First-principles data

Q: What does revPBE+D3 give for orthorhombic GeS (Pnma) (remark: D3 may have made this false)?
A: The volume is 21.5 Å³/atom.
Experimentally, it has a volume of 20.48 Å³/atom (diffraction).

Q: What does rev-vdW-DF2 give for Heusler Co$_2$MnSn?
A: The volume is 13.2 Å³/atom.
When Co2MnSn (Fm-3m) is measured, the volume is 13.57 Å³/atom (diffraction).

Task: estimate the optB88-vdW result for CdI2-type CoI$_2$.
Answer: volume 28.1 Å³/atom

Task: estimate the vdW-DF3-opt2 result for K3GdF6 (P21/c).
Answer: volume 18.8 Å³/atom

Q: What does AM05 give for braunite Mn$_7$SiO$_{12}$?
A: The volume is 10.3 Å³/atom.
As measured, Mn7SiO12 (I41/acd) has a volume of 10.33 Å³/atom (diffraction).

Q: What does vdW-DF2 give for B1 LiBr?
A: The volume is 22.0 Å³/atom.
In experiments on it, the volume is 20.81 Å³/atom (diffraction).

Q: What does AM05 give for alpha-InCl?
A: The volume is 28.9 Å³/atom.
In experiments on it, the volume is 29.56 Å³/atom (diffraction).

Task: estimate the rev-vdW-DF2 result for Cs$_2$CdGe$_3$Se$_8$ (P2$_1$2$_1$2$_1$).
Answer: volume 31.1 Å³/atom
Experimentally, it has a volume of 31.10 Å³/atom (293 K, diffraction).

Task: estimate the B3LYP result for TiCl4 (P21/c) (remark: it relaxed far from the starting structure).
Answer: volume 138.2 Å³/atom
Experimentally, it has a volume of 29.62 Å³/atom (150 K, diffraction).

Q: What does B3LYP give for B6P (R-3m)?
A: The volume is 8.8 Å³/atom.

Task: estimate the RPBE result for KTP-type TlTiO(PO$_4$).
Answer: volume 15.0 Å³/atom
In the lab, it shows a volume of 13.72 Å³/atom (293 K, diffraction).

Q: What does PBE+D3 give for hetaerolite (ZnMn$_2$O$_4$)?
A: The volume is 10.9 Å³/atom.
As measured, it has a volume of 10.80 Å³/atom (diffraction).

Task: estimate the vdW-DF-cx result for fluorite-type SrF$_2$.
Answer: volume 16.2 Å³/atom
Measurements on it find a volume of 15.54 Å³/atom (diffraction).

Q: What does r2SCAN+D3 give for zinc-blende AlP (F$\bar{4}$3m)?
A: The volume is 20.3 Å³/atom.

Task: estimate the r2SCAN result for cubic antiperovskite MgNi$_3$C.
Answer: volume 10.8 Å³/atom

Q: What does r2SCAN0 give for magnesite (MgCO$_3$) (R$\bar{3}$c)?
A: The volume is 9.1 Å³/atom.
In the lab, it shows a volume of 9.31 Å³/atom (297 K, diffraction).

Task: estimate the PBEsol result for alamosite (PbSiO$_3$).
Answer: volume 14.9 Å³/atom
Measurements on it find a volume of 14.79 Å³/atom (diffraction).

Q: What does PBEsol give for ε-TeI$_4$?
A: The volume is 41.2 Å³/atom.

Q: What does optB88-vdW give for ferroelectric NaNO$_2$?
A: The volume is 13.1 Å³/atom.
Measurements on it find a volume of 13.00 Å³/atom (30 K, diffraction).

Task: estimate the HSEsol result for Nb2CAs MAX phase (P63/mmc).
Answer: volume 13.9 Å³/atom

Q: What does RPBE give for rock-salt TbN?
A: The volume is 15.5 Å³/atom.
Measurements on it find a volume of 15.01 Å³/atom (diffraction).

Q: What does r2SCAN0 give for Zn$_2$P$_2$S$_6$ (C2/m)?
A: The volume is 20.7 Å³/atom.

Task: estimate the rev-vdW-DF2 result for inverse spinel MgIn$_2$S$_4$ (Imma).
Answer: volume 22.4 Å³/atom
As measured, MgIn2S4 (Fd-3m) has a volume of 21.80 Å³/atom (diffraction).

Q: What does optB86b-vdW give for cubic Hf$_3$N$_4$ (I$\bar{4}$3d)?
A: The volume is 10.7 Å³/atom.
Experimentally, Hf3N4 (I-43d) has a volume of 10.75 Å³/atom (diffraction).